* lanthanum rhodium platinum silicide (La₂RhPt₄Si₃) (space group Ibam, #72): r2SCAN calculated electronic band gap 0.00 eV
* hafnium tantalum oxide (Hf₄Ta₂O₁₃) (space group Ima2, #46): HSE06 calculated electronic band gap 4.40 eV
* A15 Ti₃Ir (space group Pm3̄n, #223): PBE calculated electronic band gap 0.00 eV [experiment: band gap = 0 eV (a metal, no gap)]
* Hg₄AsI (space group P4/nbm, #125): HSE06 calculated electronic band gap 0.00 eV
* Ba₃I₅Cl (space group P2₁/m, #11): PBE calculated electronic band gap 3.88 eV
* manganese iron fluoride (MnFe₄F₁₅) (space group C2/c, #15): r2SCAN+U calculated electronic band gap 1.72 eV
* PdSiS₃ (space group C2/m, #12): HSE06 calculated electronic band gap 2.31 eV
* manganese iron oxide (MnFe₂O₄) (space group R3m, #160): HSE06 calculated electronic band gap 1.45 eV [experiment: MnFe2O4 (Fd-3m): optical gap = 1.5 eV (nanostructure, 6 nm, diffuse reflectance)]
* CsMg(N₃)₃ (space group R3̄, #148): r2SCAN calculated electronic band gap 4.49 eV
* cobalt hydride (Co₂H) (space group Pnnm, #58): r2SCAN calculated electronic band gap 0.00 eV
* Ba3Ga2O5Cl2 (space group I4/mmm): HSE06 calculated electronic band gap 2.73 eV
* sodium nickel fluoride (NaNiF₄) (space group P2₁/c, #14): HSE06 calculated electronic band gap 3.12 eV